DFT results

We ran r2SCAN+rVV10 on PNTe (#1) and found that its magnetization M is 0.0 μB/atom.

We ran RPBE on wurtzite BN (compare: structure) and found that its V0 (RPBE) is 6.06 Å3/atom and its RPBE formation energy is -0.989 eV/atom. In experiments on BN (P63mc), the formation enthalpy is -262 kJ/mol (w-BN (wurtzitic), 298 K, derived from measured w-BN to h-BN transformation enthalpy, differential scanning calorimetry). In experiments on BN (F-43m), the volume is 5.91 Å³/atom (diffraction).

When NiOsO4 (#109) is calculated with r2SCAN+U (remark: not an altermagnet), the maximum spin polarization of the current over all directions is 0.00 %, the largest altermagnetic splitting between spin-up and spin-down bands is 0.00 eV and the mean altermagnetic spin-splitting energy ⟨ΔE⟩ is 0.000 eV.

We ran r2SCAN on ScMgNi5 (#166) (remark: the magnetic order is undecided) and found that its maximum on-site magnetic moment is 0.52 μB, its volume magnetization μ0M is 0.16 T, its unsigned degree of spin polarisation at EF is 38 % and its energy of the lowest non-ferromagnetic order relative to the ferromagnetic state is 0.0 meV per magnetic atom.

We ran PBEsol+DMFT at 300 K with a fixed double counting on ThTcCo (#74) (double counting: fixed, kelvin: 300) and found that its DMFT magnetic-ion character of the band-edge states (lesser of the two edge values, 0 if there is no gap or a broad band defines it) is 0.00 %.

When SnSbTe (P-3m1) is calculated with HSE06 with spin-orbit coupling, the HSE06 band gap including spin–orbit coupling is 0.15 eV and the signed inversion gap at the HSE06 level (positive if normal, negative if inverted) is -0.60 eV.

We ran r2SCAN+U+rVV10 on Sr3Co2O5Br2 (#5) and found that its volume per atom is 19 Å3/atom.

We ran r2SCAN on TlYbZnCl7 (#2) and found that its formation energy from the elements is -1.6 eV/atom.

We ran r2SCAN on ErFeZn2 (#164) (remark: 4f moments left out; the magnetic order is undecided) and found that its magnetization M is 0.6 μB/atom.

We ran the relaxation of a second structure type (r2SCAN) on SrI2 (#136) and found that its Eg(fluorite) − Eg(starting phase) at the DFT level is -0.69 eV and its relative volume change ΔV/V₀ on going to the fluorite phase is -12.0 %.

We ran r2SCAN on SbO2 (P-6m2) and found that its volume per atom is 16 Å3/atom. Experiment gives SbO2 (Pna21) a volume of 12.83 Å³/atom (diffraction).

When CaGeO4 (#19) is calculated with r2SCAN (remark: the magnetic order is undecided), the magnetization M is 0.0 μB/atom.